Calculated properties

formula; space group; case; experiment; theory; remark; result
Sc₅BiSe₂Te₇; -; isolated sheet; -; BLYP; -; directional harmonic mean hole mass ⟨1/mh*⟩⁻¹ 0.324 m0
Pb4SSeTe2; Pmm2; -; -; GFN1-xTB (tight binding); without LO-TO splitting; highest optical phonon frequency at Γ 233 cm^-1
rhombohedral ordered In₀.₅Al₀.₅Sb; R3m, No. 160; +1.5% (0001) biaxial strain; -; PW91; -; cell volume per atom 34 Å³ per atom
VCl₃; -; isolated sheet; -; DFT-LDA; -; net spin moment 0.5 μB per atom
orthorhombic Ag₂Te; Cmce, No. 64; -; Ag2Te (monoclinic beta-Ag2Te, P21/c): bulk modulus = 66.48 GPa (powder, 300 K, high-pressure XRD); PET-OMAD-S (machine-learned potential); -; bulk modulus K 63 GPa
trigonal VMnPSb; P3m1, No. 156; under 2 GPa pressure; -; AM05; -; net spin moment 0.4 μB per atom
Ga3Se2S; -; sheet; -; GGA-PBEsol; -; effective mass of electrons 0.18 m0
GeSSe; -; isolated sheet, uniaxial ΔL/L0 = +1.2% along the in-plane direction orthogonal to a shortest lattice vector; -; CHGNet 0.3.0 (machine-learned potential); -; "total energy per atom referenced to zero strain 0.691 meV per atom; uniaxial stress as force per unit width (positive for tension) 0.382 N/m"
MgCuVO4; Cmcm; -; -; PBE+U; -; cell volume per atom 11 Å³ per atom
orthorhombic AlGa₂As₃; Imm2, No. 44; +0.8% [010] uniaxial strain; -; GGA-PBE; -; "d_max from Ga to its first coordination shell 2.498 Å; strain averaged over the two transverse directions -0.181 %"
CrB-type ZrCu; -; -; -; r²SCAN; -; heat of formation -0.1 eV/atom
trigonal GaIn₂AsSb₂; P3m1, No. 156; -; -; r²SCAN; -; calculated bandgap energy 0.0 eV
YNiC2; Amm2; -; -; GGA-PBEsol; -; cell volume per atom 12 Å³ per atom
gamma-CuI; -; -; hole mass = 1.4 m_e (from emission band temperature shift, exciton-electron collision emission); GFN1-xTB (tight binding); -; directional harmonic mean hole mass ⟨1/mh*⟩⁻¹ 0.829 m0
orthorhombic ZrSiO₄; Cmmm, No. 65; -; -; GGA-PBEsol; -; effective mass of electrons 0.57 m0
tridymite-type AlPO₄; P6₃mc, No. 186; -; -; PBE+D4; doubtful; directional harmonic mean hole mass ⟨1/mh*⟩⁻¹ 1.678 m0
rhombohedral AlInO₃; R3c, No. 161; +0.5% (101̄0) biaxial strain; -; SevenNet-0 (machine-learned potential); -; cell volume per atom 11 Å³ per atom
Bi₃SbSe₆; -; isolated sheet; -; GGA-PBE; doubtful; E_vac − E_VBM 5.8 eV
trigonal TiSi₃C₄; P3m1, No. 156; -; -; GFN1-xTB (tight binding); -; directional harmonic mean hole mass ⟨1/mh*⟩⁻¹ 1.461 m0
trigonal Mg₃S₂Se; P3̄m1, No. 164; ε_biax = +2% in the (112̄0) plane, all other strains zero; -; PBE+D3; -; calculated Eg (direct) 2.711 eV
Li2Pt; P63/mmc; -; -; GGA-PBEsol; -; D(E) averaged from about 0.2 eV below to about 0.2 eV above EF 0.152 states/eV per atom
C; R-3m; -1% biaxial strain in the (0001) plane; -; rev-vdW-DF2; -; "total energy per atom referenced to zero strain 7.123 meV per atom; average in-plane stress (tensile positive) -12.73 GPa"
rhombohedral ordered Sc₀.₈In₀.₂N; R3̄m, No. 166; +2% (0001) biaxial strain; -; DFT-LDA; -; "directional harmonic mean hole mass ⟨1/mh*⟩⁻¹ 0.578 m0; average in-plane stress (tensile positive) 9.247 GPa"
NdTaFe4; P-3m1; -; -; GGA-PBE; -; heat of formation 0.0 eV/atom